Simulation summary

| formula | symmetry | lab value | method | remark | average volume per atom [Å³ per atom] |
|---|---|---|---|---|---|
| titanite-type CaSi2O5 | C2/c | volume = 10.00 Å³/atom (diffraction) | DFT-PBEsol | - | 10.1 |
| orthorhombic SrMgSnSe4 | Fdd2 | volume = 28.47 Å³/atom (293 K, diffraction) | PBE+D3 | - | 28.1 |
| orthorhombic CsLu7S11 | Cmce | volume = 25.13 Å³/atom (293 K, diffraction) | RPBE | - | 26.7 |
| AuCu3-type YbIn3 | - | volume = 24.60 Å³/atom (diffraction) | LAK | - | 26.0 |
| B2 ScAl | Pm-3m | - | DFT (r2SCAN) | - | 19.2 |
| Fe2CoGa | F-43m | Fe2CoGa (Fm-3m): volume = 11.99 Å³/atom (diffraction) | HSE06+D3 | - | 11.8 |
| tolbachite (CuCl2) | C2/m | volume = 21.92 Å³/atom (diffraction) | DFT-PBEsol | - | 22.3 |
| monoclinic K2Sn2S5 | C2/c | - | RPBE | - | 29.8 |
| monoclinic Tl2Hg3Se4 | C2/c | volume = 27.26 Å³/atom (293 K, diffraction) | revPBE | it relaxed far from the starting structure | 43.8 |
| monoclinic boron sulfide | - | volume = 20.04 Å³/atom (diffraction) | DFT-PBE | it relaxed far from the starting structure | 26.8 |
| orthorhombic barium zinc oxysulfide (BaZnOS) | Cmcm | volume = 19.47 Å³/atom (240 K, diffraction) | r2SCAN+D4 | - | 19.3 |
| orthorhombic barium chromate (BaCrO4) | Pnma | volume = 15.38 Å³/atom (diffraction) | LAK | - | 15.7 |
| triclinic CsCuS6 | P-1 | volume = 25.24 Å³/atom (diffraction) | optB86b-vdW | - | 24.8 |
| tetragonal La5Si3 | I4/mcm | volume = 28.05 Å³/atom (diffraction) | hybrid DFT (HSE06) | - | 28.2 |
| orthorhombic antimony sulfobromide (SbSBr) | Pnma | volume = 26.01 Å³/atom (diffraction) | DFT (r2SCAN) | - | 28.4 |
| monoclinic KYbSiS4 | P21 | volume = 24.10 Å³/atom (298 K, diffraction) | PBE0 | - | 24.8 |